Task: estimate the PET-MAD-S 1.6 (machine-learned potential) result for monoclinic Ba5SeS3Te in Cm, No. 8.
Answer: volume per atom 35.8 Å³/atom

Task: estimate the MACE-MPA-0 (machine-learned potential) result for cubic TiMo2Al in F-43m, No. 216.
Answer: volume per atom 15.5 Å³/atom

Q: What does DFT (r2SCAN) give for tetragonal Ir2RhCu in I-4m2, No. 119?
A: The volume per atom is 13.5 Å³/atom.

Q: What does DFT (PBEsol) give for monoclinic Li2CdSnSe2Te2 in C2, No. 5?
A: The volume per atom is 28.5 Å³/atom.

Experimentally, KAu2 (P63/mmc) has a volume of 22.34 Å³/atom (diffraction).
Task: estimate the DFT (r2SCAN) result for orthorhombic KAu2 in Imma, No. 74.
Answer: volume per atom 25.3 Å³/atom

Q: What does SevenNet-l3i5+D3(BJ) (machine-learned potential) give for cubic Ba2LaSbO6 in Fm-3m, No. 225?
A: The volume per atom is 16.4 Å³/atom.

Q: What does GFN1-xTB (tight binding) give for orthorhombic Si3C in Imm2, No. 44?
A: The volume per atom is 16.2 Å³/atom.

Task: estimate the optB86b-vdW result for cubic VMnAl2 in F-43m, No. 216 (-3% uniaxial strain along [110]).
Answer: volume per atom 12.7 Å³/atom

In the lab, unstrained BP (F-43m) shows a volume of 11.77 Å³/atom (diffraction).
Task: estimate the DFT (r2SCAN) result for wurtzite boron monophosphide (-0.8% uniaxial strain along [0001]).
Answer: volume per atom 11.6 Å³/atom

Task: estimate the MACE-MPA-0 (machine-learned potential) result for cubic Mg2ScCu in F-43m, No. 216.
Answer: volume per atom 19.0 Å³/atom

Q: What does PET-OMAD-S+D3(BJ) (machine-learned potential) give for rhombohedral Al5PSb4 in R3m, No. 160 (at 4.5 GPa)?
A: The volume per atom is 24.7 Å³/atom.

Q: What does DFT (PBEsol) give for tetragonal MoMnFeAl in P4mm, No. 99?
A: The volume per atom is 12.3 Å³/atom.